We ran PBE+D3(BJ) on a two-dimensional structure of InTe [R3m, #160] (3 layers) (remark: doubtful) and found that its electron affinity is 4.13 eV. When EuInCdSb2 [P3m1] is calculated with LDA (VWN), the density of states within about 0.4 eV of the Fermi level is 1.017 states/eV per atom, the spin polarisation near the Fermi level is 73.03 % and the largest spin moment on one atom is 6.780 μB. When Ni2SeTe [P4mm, #99] is calculated with PBE+D3(BJ), the volume is 18.0 Å³/atom. When a neutral N vacancy defect (VN) (next to 1 Ga and 3 In) in InGaN2 [P3m1, #156] (36-atom cell) is calculated with r²SCAN+D4, the theoretical widest gap near the Fermi level is 1.498 eV and the theoretical gap between filled and empty levels is 0.000 eV. In experiments on In0.5Ga0.5N (alloy, wurtzite, P63mc), the band gap is 1.75 eV (film, 295 K, optical absorption).